Simulation summary

We ran r²SCAN+SOC on monoclinic ZrTi3Si4 (Pm, monoclinic) (+2.4% biaxial strain in the (100) plane) and found that its density of states within about 0.2 eV of the Fermi level is 0.287 states/eV per atom.
When rhombohedral LiPtF6 (R-3, rhombohedral) is calculated with DFT-LDA, the density of states within about 0.2 eV of the Fermi level is 0.891 states/eV per atom.
We ran AM05 on tetragonal Ca2HgH6 (I4/mmm, tetragonal) and found that its density of states within about 0.2 eV of the Fermi level is 0.077 states/eV per atom.
When ZrNbN2 (P4/mmm) (-3.6% biaxial strain in the (110) plane) is calculated with DFT (PBEsol), the density of states within about 0.2 eV of the Fermi level is 0.405 states/eV per atom and the mean Fermi velocity is 8.623 10⁵ m/s.
We ran optB88-vdW on hexagonal CaCuP (P63/mmc, hexagonal) and found that its density of states within about 0.2 eV of the Fermi level is 0.143 states/eV per atom.
When hexagonal ZrCl3 (zirconium(III) chloride) (P63/mcm, hexagonal) (+1.5% uniaxial strain along [1-100], other dimensions held) is calculated with PBE+D3(BJ) (remark: doubtful), the density of states within about 0.2 eV of the Fermi level is 0.387 states/eV per atom.
We ran DFT (PBEsol) on orthorhombic Na6CS (Pmmm, orthorhombic) (at 4.5 GPa) and found that its density of states within about 0.2 eV of the Fermi level is 0.294 states/eV per atom.
When FeB (Pnma) (+1.2% uniaxial strain along [010]) is calculated with DFT (PBEsol), the density of states within about 0.2 eV of the Fermi level is 0.813 states/eV per atom, the spin polarisation near the Fermi level is -78.60 %, the largest spin moment on one atom is 1.150 μB, the energy relative to the unstrained cell is 0.743 meV/atom and the uniaxial stress, positive in tension is 2.559 GPa. In the lab, unstrained FeB (Pnma) shows an ordered moment of 1.1 μB (for Fe, 4 K, magnetisation).
We ran DFT (PBE) on orthorhombic CoNiGeSi (Pmn21, orthorhombic) (-0.75% uniaxial strain along [100]) and found that its density of states within about 0.2 eV of the Fermi level is 0.376 states/eV per atom.
We ran revTPSS on tetragonal ZrTiN2 (P4/mmm, tetragonal) and found that its density of states within about 0.2 eV of the Fermi level is 0.421 states/eV per atom and its mean Fermi velocity is 7.173 10⁵ m/s.
When MoReP2Cl2 (Cm) (-4.5% biaxial strain in the (100) plane) is calculated with PBE+D3(BJ), the density of states within about 0.2 eV of the Fermi level is 0.483 states/eV per atom, the energy relative to the unstrained cell is 49.93 meV/atom and the mean in-plane stress, positive in tension is -10.56 GPa.
When orthorhombic Fe3NiB2 (Fmm2, orthorhombic) is calculated with DFT (PBE), the density of states within about 0.2 eV of the Fermi level is 0.701 states/eV per atom, the spin polarisation near the Fermi level is -15.17 % and the largest spin moment on one atom is 2.018 μB.
We ran r2SCAN meta-GGA on cubic titanium(II) hydride and found that its density of states within about 0.2 eV of the Fermi level is 0.556 states/eV per atom and its mean Fermi velocity is 1.972 10⁵ m/s.
We ran DFT (PBEsol) on Pt3PdGeSi3 (Pm) (-0.5% biaxial strain in the (100) plane) and found that its density of states within about 0.2 eV of the Fermi level is 0.238 states/eV per atom, its energy relative to the unstrained cell is 0.572 meV/atom and its mean in-plane stress, positive in tension is -1.270 GPa.
When trigonal Ti2Nb4C3 (P-3m1, trigonal) is calculated with DFT (PBE) (remark: doubtful), the density of states within about 0.2 eV of the Fermi level is 0.727 states/eV per atom.
We ran LAK on orthorhombic TaWN2 (Imm2, orthorhombic) (+1.5% biaxial strain in the (001) plane) and found that its density of states within about 0.2 eV of the Fermi level is 0.350 states/eV per atom and its mean Fermi velocity is 5.267 10⁵ m/s.